Q: What does MS-B86bl give for HfPd2In [P4/mmm] (-0.8% biaxial strain in the (001) plane)?
A: The calculated energy band gap is 0.00 eV.
Experimentally, unstrained HfPd2In (Heusler, Fm-3m) has a band gap of 0 eV (a metal, no gap).

Q: What does mBEEF give for cubic intermetallic TaPt3 [No. 221]?
A: The calculated energy band gap is 0.00 eV.

Q: What does HSE06 give for triclinic AlGaP2Te4Se4 [No. 1] (uniaxial strain ∥ [100]: +0.5%)?
A: The calculated energy band gap is 1.48 eV.

Task: estimate the r2SCAN0 result for HfPtS4 [P1].
Answer: calculated energy band gap 2.58 eV

Task: estimate the v2-sregTM result for hexagonal hafnium germanide Hf5Ge3 [No. 193] (-1.5% (0001) biaxial strain).
Answer: calculated energy band gap 0.00 eV
When unstrained Hf5Ge3 (P63/mcm) is measured, the band gap is 0 eV (metallic, no gap).

Q: What does AM05+SOC give for cubic intermetallic NbRuCoAl [No. 216]?
A: The calculated energy band gap is 0.00 eV.

Task: estimate the TASK result for cubic Ba4AsS3 [No. 221] (+1.2% (111) biaxial strain).
Answer: calculated energy band gap 0.00 eV

Q: What does rev-vdW-DF2 give for monoclinic ZrSn2S2Se4 [No. 8] (pressure: 4 GPa)?
A: The calculated energy band gap is 0.00 eV.

Q: What does HSE06 give for hexagonal barium aluminum gallium oxide BaAl2Ga2O7 [No. 176] (pressure: 3 GPa)?
A: The calculated energy band gap is 5.93 eV.

Task: estimate the r2SCAN+D3(BJ) result for NaLiV2Se3S [C2/m].
Answer: calculated energy band gap 0.36 eV

Q: What does PBEsol give for trigonal indium scandium nitride InScN2 [No. 164] (ordering with P-3m1 symmetry, 25% of pairs unlike)?
A: The calculated energy band gap is 0.75 eV.

Q: What does HSE06 give for cubic intermetallic Ti3Al [No. 223]?
A: The calculated energy band gap is 0.00 eV.
In experiments on Ti3Al (P63/mmc), the band gap is 0 eV (metallic, no gap).

Q: What does PBEsol+DMFT give for tetragonal AgMnZnAsTe4 [No. 82]?
A: The calculated energy band gap is 1.05 eV.

Task: estimate the r2SCAN+rVV10 result for monoclinic cadmium iodide CdI3 [No. 5] (+1.6% (100) biaxial strain).
Answer: calculated energy band gap 2.18 eV

Task: estimate the LC-ωPBE result for orthorhombic lanthanum iron oxide La3FeO6 [No. 36].
Answer: calculated energy band gap 9.66 eV

Q: What does HSEsol give for orthorhombic magnesium silver cadmium telluride MgAgCd2Te4 [No. 40]?
A: The calculated energy band gap is 0.00 eV.

Q: What does HSE06 give for rhombohedral Sn3Ge12Si [No. 160]?
A: The calculated energy band gap is 0.00 eV.

Q: What does r2SCAN+D3(BJ) give for monoclinic benzene (C6H6) (pressure: 3 GPa)?
A: The calculated energy band gap is 4.15 eV.

Q: What does HSE06+D3 give for rhombohedral CBrN [No. 160]?
A: The calculated energy band gap is 6.69 eV.

Q: What does PBEsol give for Ga5AlN2As4 [Cm] (-3% uniaxial strain along [001])?
A: The calculated energy band gap is 0.00 eV.

Task: estimate the r²SCAN result for NaCl-type ErP (+3.6% (110) biaxial strain) (remark: not the ground state).
Answer: calculated energy band gap 0.00 eV

Task: estimate the PBEsol0 result for orthorhombic strontium calcium zinc phosphide SrCaZnP2 [No. 36] (-3% biaxial strain in (001), no Poisson relaxation).
Answer: calculated energy band gap 2.11 eV

Q: What does LDA give for tetragonal lithium aluminum oxide LiAlO2 [No. 122]?
A: The calculated energy band gap is 5.26 eV.

Task: estimate the LDA result for cubic chromium germanide Cr3Ge [No. 223] (uniaxial strain ∥ [111]: -1%).
Answer: calculated energy band gap 0.00 eV
As measured, unstrained Cr3Ge (A15, Pm-3n) has a band gap of 0 eV (a metal, no gap).

Task: estimate the LDA+U result for orthorhombic TlNaBi2Ti4O12 [No. 38].
Answer: calculated energy band gap 2.05 eV

Q: What does SCAN+rVV10 give for trigonal magnesium mercury sulfide MgHg2S3 [No. 164]?
A: The calculated energy band gap is 0.00 eV.

Task: estimate the MS2 result for trigonal intermetallic CuPdAu7 [No. 162].
Answer: calculated energy band gap 0.00 eV

Task: estimate the SCAN+rVV10 result for orthorhombic barium silicide Ba3Si4 [No. 71] (lattice parameters set to Ba3Ge4 values).
Answer: calculated energy band gap 0.00 eV

Task: estimate the sX-LDA result for monoclinic barium strontium aluminum fluoride BaSrAl2F10 [No. 5] (lattice parameters set to BaSrGa2F10 values).
Answer: calculated energy band gap 8.77 eV

Q: What does DD-RSH-CAM give for InGaS3 [Cmc21] (+2.4% biaxial strain in the (010) plane)?
A: The calculated energy band gap is 2.85 eV.
Measurements on unstrained InGaS3 (P61) find a band gap of 2.73 eV (imaging spectroscopic ellipsometry).

Task: estimate the r²SCAN result for tetragonal intermetallic Ru3Ag2NiAl2 [No. 123].
Answer: calculated energy band gap 0.00 eV

Q: What does HSE06 give for tetragonal strontium rhodium iridium germanide SrRhIrGe2 [No. 119] (+1% (110) biaxial strain)?
A: The calculated energy band gap is 0.00 eV.